At the MACE-MPA-0 (machine-learned potential) level, CdCo$_{6}$Ge$_{6}$ (space group P6/mmm, #191) (remark: without LO-TO splitting) shows a maximum zone-center phonon frequency (no LO-TO splitting) of 311 cm⁻¹.
At the DFT-PBE level, InAlS$_{3}$ (space group R32, #155) (remark: without LO-TO splitting) shows a maximum zone-center phonon frequency (no LO-TO splitting) of 352 cm⁻¹.
According to DFT-PBEsol, LiZnN (space group F-43m) (+1.6% biaxial strain in the (110) plane) (remark: without LO-TO splitting) has a maximum zone-center phonon frequency (no LO-TO splitting) of 483 cm⁻¹.
At the DFT-PBE level, LiBPbO4 (space group I-4) (remark: without LO-TO splitting) shows a maximum zone-center phonon frequency (no LO-TO splitting) of 877 cm⁻¹.
At the PET-MAD-S 1.6+D3(BJ) (machine-learned potential) level, Ba2SnPbO6 (space group Fm-3m) (+1% biaxial strain in the (001) plane) (remark: without LO-TO splitting) shows a maximum zone-center phonon frequency (no LO-TO splitting) of 716 cm⁻¹.
According to PBE+D3(BJ), 1T-NbTe2 (space group P-3m1) (+3% biaxial strain in the (0001) plane) (remark: without LO-TO splitting) has a maximum zone-center phonon frequency (no LO-TO splitting) of 247 cm⁻¹. Measurements on unstrained NbTe2 (monoclinic distorted 1T, C2/m) find a highest zone-centre phonon of 254.1 cm⁻¹ (Raman spectroscopy).
At the vdW-DF-cx level, antifluorite Mg$_{2}$Pb (remark: without LO-TO splitting) shows a maximum zone-center phonon frequency (no LO-TO splitting) of 243 cm⁻¹.
At the r²SCAN+D3(BJ)-ATM level, ScInO$_{3}$ (space group R3c, #161) (remark: without LO-TO splitting) shows a maximum zone-center phonon frequency (no LO-TO splitting) of 643 cm⁻¹.
At the SevenNet-0 (machine-learned potential) level, TiWC (space group P3m1, #156) (remark: without LO-TO splitting) shows a maximum zone-center phonon frequency (no LO-TO splitting) of 630 cm⁻¹.
At the PET-OMat-S (machine-learned potential) level, Hf2W3N5 (space group P-6m2) (remark: without LO-TO splitting) shows a maximum zone-center phonon frequency (no LO-TO splitting) of 580 cm⁻¹.
According to DFT-PBEsol, HfSiO4 (space group P-6m2) (-4.5% biaxial strain in the (0001) plane, other dimensions held) (remark: without LO-TO splitting) has a maximum zone-center phonon frequency (no LO-TO splitting) of 1339 cm⁻¹. In the lab, unstrained HfSiO4 (I41/amd) shows a highest zone-centre phonon of 1018 cm⁻¹ (Raman spectroscopy).
According to SevenNet-l3i5 (machine-learned potential), SnGeO$_{4}$ (space group Cmmm, #65) (remark: without LO-TO splitting) has a maximum zone-center phonon frequency (no LO-TO splitting) of 751 cm⁻¹.
At the GFN1-xTB (tight binding) level, CaF2-type CoSi$_{2}$ (+1.6% biaxial strain in the (001) plane) (remark: without LO-TO splitting) shows a maximum zone-center phonon frequency (no LO-TO splitting) of 334 cm⁻¹.
According to DFT-PBE, β-Si$_{3}$N$_{4}$ (remark: without LO-TO splitting) has a maximum zone-center phonon frequency (no LO-TO splitting) of 1028 cm⁻¹. Measurements on it find a highest zone-centre phonon of 1047 cm⁻¹ (Raman).
At the EAM (force field) level, FeCoNi (space group Imm2) (remark: without LO-TO splitting) shows a maximum zone-center phonon frequency (no LO-TO splitting) of 265 cm⁻¹.
According to DFT (LDA), ReSTe (space group R3m, #160) (remark: without LO-TO splitting) has a maximum zone-center phonon frequency (no LO-TO splitting) of 385 cm⁻¹.